DFT results

SrPtGa (P6_3/mmc) was studied in SevenNet-l3i5 (machine-learned potential), where its lowest zone-center optical phonon frequency (negative if imaginary) equals 41.94 cm^-1.
CoPtGe2Si2 (R-3m) was studied in rev-vdW-DF2, where its atomic volume equals 15.5 A^3/atom.
Within r2SCAN+rVV10, PdTe5 (Cmmm) (1.5 GPa) is found to have a cell length a of 4.039 Å, a cell parameter along the b axis of 14.24 Å, a unit-cell edge length c of 5.928 Å, a mass density of 7.249 g/cm3, an average nearest-neighbor distance ⟨d_NN⟩ of 2.850 Å and a mean distance d_avg of the 6 nearest atoms from the Pd site of 2.801 Å.
Within DFT (PBEsol), CdZnSn2O6 (R3) is found to have a Debye temperature from elastic wave velocities of 366.2 K.
Within DFT (PBEsol), BaZrN2 (I-42d) is found to have a calculated E_g^dir of 2.188 eV. In the lab, BaZrN2 (P4/nmm) shows a smallest direct gap of 1.99 eV (298 K, diffuse reflectance).
Within r2SCAN+rVV10, CoB (Pnma) (-1.6% biaxial strain in the (001) plane) is found to have an atomic volume of 7.4 A^3/atom. Experiment gives unstrained CoB (Pnma) a volume of 7.86 Å³/atom (diffraction).
CuAg3Br4 (P-43m) was studied in PET-OMat-S (machine-learned potential), where its atomic volume equals 29.1 A^3/atom.
BaCa8AsP5 (P1) was studied in WC (remark: doubtful: it includes the strain energy of another functional's geometry), where its heat of formation equals -1.14 eV atom⁻¹.
Within HSE06 hybrid DFT, InGa5As6 (Pmm2) is found to have a calculated E_g^dir of 1.080 eV.
Within PET-OMat-S (machine-learned potential), TaWMoN3 (R3) is found to have an incompressibility of 358 GPa.
CuNiO2 (C2/m) (-1% isotropic strain within the (001) plane) was studied in PET-OMat-S (machine-learned potential), where its atomic volume equals 9.8 A^3/atom.
Within DFT-LDA, LaH2I (P-3m1) is found to have a static relative permittivity of 9.3.
Within PET-OMat-S (machine-learned potential), NbTi3Sb2P2 (P3m1) (-1.5% [0001] uniaxial strain) (remark: without LO-TO splitting) is found to have a maximum zone-center phonon frequency (no LO-TO splitting) of 409 cm^-1.
BaInGeH (P3m1) (on the lattice of SrInGeH) was studied in HSE06 hybrid DFT, where its calculated bandgap equals 0.91 eV.
Within HISS, FeIr4 (I4/m) (remark: not the ground state) is found to have a calculated bandgap of 0.00 eV.
In3AlP3Sb (Pmm2) was studied in PET-OMat-S (machine-learned potential), where its atomic volume equals 27.2 A^3/atom.
BeZnS2 (P-4m2) (+3% axial strain along [001] at fixed cross-section) was studied in r2SCAN meta-GGA, where its strain energy E_s equals 5.757 meV per atom and its uniaxial stress σ (positive in tension) equals 3.891 GPa.
Within PET-OMAD-S+D3(BJ) (machine-learned potential), Ca2GeI6 (R-3m) is found to have a heat of formation of -1.55 eV atom⁻¹.
B2PAs (I-42d) was studied in r2SCAN+D3(BJ), where its lowest zone-center optical phonon frequency (negative if imaginary) equals 224.8 cm^-1, its mean electronic dielectric constant ε_∞ equals 9.101 and its long-wavelength refractive index n_∞ averaged over polarisation directions equals 3.017.
Within PET-MAD-S 1.6 (machine-learned potential), ZrNbCGe (P-3m1) (remark: without LO-TO splitting) is found to have a maximum zone-center phonon frequency (no LO-TO splitting) of 570 cm^-1.
MgSnTe2 (P3m1) was studied in HSE06 hybrid DFT, where its calculated bandgap equals 1.75 eV.
Sc2SnN3 (Immm) was studied in PET-OMAD-S (machine-learned potential), where its lowest zone-center optical phonon frequency (negative if imaginary) equals 74.38 cm^-1.
wurtzite SiGe (1 GPa) was studied in GFN1-xTB (tight binding), where its atomic volume equals 22.9 A^3/atom.
Within WC, Ag2AsGaO4 (P-3m1) is found to have a hole conductivity effective mass (directional harmonic mean) of 2.551 mₑ.
FrInTe2 (P6_3/mmc) was studied in DFT (PBEsol) (remark: doubtful), where its static relative permittivity equals 18.9.
Within DFT (PBEsol), Ti3Pt (Pm-3n) (shear strain of +3% between the [001] and [110] directions) (remark: without LO-TO splitting) is found to have a maximum zone-center phonon frequency (no LO-TO splitting) of 313 cm^-1.
Within r2SCAN meta-GGA, BaTiTa2O8 (C2/m) (remark: doubtful) is found to have a m_e* of 1.69 mₑ.
BCl (P4_2/nmc) (1 GPa) was studied in HSE06+D3, where its lowest zone-center optical phonon frequency (negative if imaginary) equals 41.85 cm^-1.
Within DFT (PBEsol), TiV2MoSe6 (R3) (remark: doubtful) is found to have an atomic volume of 18.8 A^3/atom.
Ni2GeO4 (Fd-3m) (-1% isotropic strain within the (001) plane) was studied in HSE06 hybrid DFT (remark: without LO-TO splitting), where its maximum zone-center phonon frequency (no LO-TO splitting) equals 782 cm^-1.
In2AlN3 (P-3m1) (at 3 GPa) was studied in r2SCAN meta-GGA (remark: without LO-TO splitting), where its maximum zone-center phonon frequency (no LO-TO splitting) equals 643 cm^-1.
2H-NbSe2 (+1.5% isotropic strain within the (0001) plane) was studied in r2SCAN+D3(BJ) (remark: without LO-TO splitting), where its maximum zone-center phonon frequency (no LO-TO splitting) equals 289 cm^-1.